Simulation summary

formula & symmetry & case & functional & remark & static dielectric constant ε0 & observed \\
\hline
SnO2 & I41/amd & on the lattice of TiO2 & r²SCAN & - & 8.6 & unstrained SnO2 (P42/mnm): static permittivity 12.6 \\
ZnSe & P6_3mc, no. 186 & on the lattice of ZnS & PBE & - & 8.8 & unstrained ZnSe (F-43m): static permittivity 9.2 (300 K) \\
InGaO3 & P6_3/mmc, no. 194 & - & PBE & - & 13.3 & - \\
YScInN3 & P3m1 & +1.5% shear strain between [11-20] and [1-100] & PBE & - & 51.0 & - \\
cubic perovskite ZnKF3 & - & +2% uniaxial strain along [001] & PBEsol & - & 10.1 & unstrained ZnKF3 (Pm-3m): static permittivity 8.85 \\
ZrHfO4 & Cmmm, no. 65 & +0.8% uniaxial strain along [001] & PBEsol & - & 31.3 & Hf0.5Zr0.5O2 (alloy): static permittivity 61 (10 nm film, 1 kHz, zero bias, oxygen-deficient (0.1 s ozone dose), mixed orthorhombic/tetragonal, small-signal capacitance) \\
Zn2SSe & P-4m2, no. 115 & +1% biaxial strain in the (001) plane & PBE & - & 10.2 & - \\
ZrLi2TeO6 & R3, no. 146 & - & PBE & - & 22.7 & - \\
Cd3Be3S5Se & P3m1 & - & PBEsol & - & 9.3 & - \\
δ-HAlO2 & Pmn2_1, no. 31 & - & r²SCAN & - & 9.3 & - \\
MgZnO2 & P3m1 & -3% biaxial strain in the (10-10) plane & PBEsol & - & 15.8 & - \\
Au3AsS3 & R3c, no. 161 & on the lattice of Ag3AsS3 & PBEsol & - & 13.8 & - \\
Zn3HgS4 & P3m1, no. 156 & - & PBEsol & doubtful & 11.1 & - \\
ZnMg5O6 & P31m, no. 157 & at 10 GPa & PBEsol & - & 7.0 & - \\
Hf5SiN8 & F-43m & - & PBE & doubtful & 79.5 & - \\
GeO2 & P6_222, no. 180 & on the lattice of TiO2 & PBEsol & - & 7.0 & unstrained GeO2 (P42/mnm): static permittivity 14.5 (single crystal, in the basal plane, infrared reflectance) \\
TiGeO4 & Cmmm, no. 65 & -1.6% biaxial strain in the (001) plane & PBE & doubtful & 83.4 & - \\
Ba2HfO4 & I4/mmm & - & PBE & doubtful & 30.4 & - \\
HfO2 & Pbca, no. 61 & - & r²SCAN & - & 18.1 & HfO2 (phase not stated): static permittivity 25 (298 K) \\
SrBaO2 & R-3m, no. 166 & - & PBE & doubtful & 34.3 & - \\
MoWSe4 & P-6m2, no. 187 & +0.75% biaxial strain in the (0001) plane & PBE+D3(BJ) & doubtful & 14.1 & - \\
SnLi2F6 & P-31m, no. 162 & - & PBE & - & 7.5 & - \\
1T-SnSe2 & P-3m1 & - & PBE+D3(BJ) & doubtful & 22.1 & static permittivity 10 (along c, infrared reflectivity) \\
beta-Si3N4 & P6_3/m, no. 176 & +1% uniaxial strain along [0001] & PBE & - & 8.2 & unstrained Si3N4 (β, P63/m): static permittivity 7.9 (ceramic, 298 K) \\
rock-salt LiBr & Fm-3m & - & PBE & - & 17.6 & static permittivity 13.25 (tabulated) \\
BiOBr & Pnma, no. 62 & - & r²SCAN & - & 25.1 & - \\
AlGa3P4 & Pmm2, no. 25 & +3.38% shear strain between [100] and [010] & PBEsol & - & 12.2 & - \\
cubic diamond (C) & - & -1% uniaxial strain along [110] & r²SCAN+D3(BJ) & - & 5.8 & unstrained C (diamond, Fd-3m): static permittivity 5.68 \\
GaInP2 & P3m1, no. 156 & -2.4% biaxial strain in the (0001) plane & PBEsol & doubtful & 12.9 & - \\
MoLa2O6 & R-3, no. 148 & - & PBE & - & 26.1 & - \\
wurtzite AlP & P6_3mc, no. 186 & - & PBE & - & 10.5 & AlP (F-43m): static permittivity 9.8 (compilation) \\
wurtzite SiC & - & -0.75% biaxial strain in the (10-10) plane & PBEsol & - & 10.6 & unstrained SiC (4H, P63mc): static permittivity 10 (300 K) \\